Computed values

the Ta-Fe compound Ta3Fe5 [R32] was studied in r²SCAN, where its formation enthalpy equals 0.1 eV atom⁻¹.
ZnGeO3 [Cmcm] was studied in HSE (remark: doubtful), where its calculated VBM–CBM gap equals 3.5 eV.
AlSeF [P-1] was studied in vdW-DF2, where its average volume per atom equals 21 Å³/atom.
the Ta-W compound TaW7 [P4/mmm] (+1% biaxial strain in the (100) plane) was studied in GGA-PBEsol, where its density of states within about 0.2 eV of the Fermi energy equals 0.367 states/eV per atom, its energy relative to the unstrained structure equals 5.154 meV/atom and its average in-plane normal stress (+ tensile, − compressive) equals 5.220 GPa.
Zr3Hf2S7Se3 [P3m1] was studied in PET-OMAD-S+D3(BJ) (machine-learned potential), where its VRH shear modulus G equals 32.68 GPa, its aggregate Young's modulus Y (VRH) equals 79.51 GPa, its elastic stiffness c11 equals 127.9 GPa, its elastic stiffness c12 equals 25.49 GPa, its elastic stiffness c13 equals 18.16 GPa and its elastic stiffness c33 equals 64.65 GPa.
RbCN [Pmmn] was studied in HSE, where its lowest optical phonon frequency at Γ (imaginary shown as negative) equals 40.48 cm⁻¹.
Within GGA-PBEsol, Li2ScMnSe4 [P2/m] is found to have a formation enthalpy of -1.1 eV atom⁻¹.
the Sc-Ru-Ag compound Sc4RuAg3 [P4/mmm] was studied in PET-OMat-S (machine-learned potential) (remark: without LO-TO splitting), where its highest Γ-point phonon frequency equals 287 cm⁻¹.
Within rev-vdW-DF2, Ti2MoSe2Te4 [P3m1] is found to have a calculated VBM–CBM gap of 0.0 eV.
Within GGA-PBEsol, the silver thallium indium sulfide Ag2TlInS4 [I-4] is found to have a formation enthalpy of -0.3 eV atom⁻¹.
the lanthanum silver selenide La4AgSe7 [C2/m] was studied in SevenNet-0 (machine-learned potential), where its formation enthalpy equals -1.7 eV atom⁻¹.
Within HSE, ilmenite-type MgGeO3 [R-3] (+1% uniaxial strain along [0001]) is found to have a calculated VBM–CBM gap of 6.0 eV. Experiment gives unstrained MgGeO3 (Pbca) an optical gap of 5.68 eV (polycrystal, 295 K, diffuse reflectance).